Computed values

- Ba2ZrTiO6 in P4mm, Ta substituting for Zr, 1 in 4: DFT (r2SCAN) (remark: doubtful) total spin moment per cell 0.333 Bohr magnetons, largest local spin magnetic moment μ_spin 0.049 Bohr magnetons
- ScFe4P2 in P42/mnm: DFT (PBEsol) electronic DOS in a window of about ±0.4 eV centered on the Fermi energy 0.973 states/eV per atom, spin polarization ratio near the Fermi energy -6.37 %, largest local spin magnetic moment μ_spin 0.659 Bohr magnetons
- ScAgSe2 in P212121, (001) surface plane, 13.1 Å thick film: DFT (PBEsol) computed band-gap energy 0.61 eV
- In7GaSe8 in R3m, sheet, 2 layers: vdW-DF electron affinity 4.99 eV
- AgGaTe2 in R3m: r²SCAN+SOC atomic volume 31.4 Å³ per atom [experiment: AgGaTe2 (I-42d): volume 29.51 Å³/atom (diffraction)]
- ZnSn2Bi in R3m, (11-20) surface plane, 4.4 Å thick film: DFT (PBEsol) (remark: doubtful) electronic DOS in a window of about ±0.2 eV centered on the Fermi energy 0.276 states/eV per atom
- RhPt2ZnO6 in Cmmm, copper incorporated on the platinum sublattice, 1 of 6 replaced: DFT (PBEsol) electronic DOS in a window of about ±0.4 eV centered on the Fermi energy 0.374 states/eV per atom, spin polarization ratio near the Fermi energy -8.06 %
- CoPtNiSi3 in R3m, (11-20) surface plane, 3.7 Å thick film: DFT (PBEsol) computed band-gap energy 0.00 eV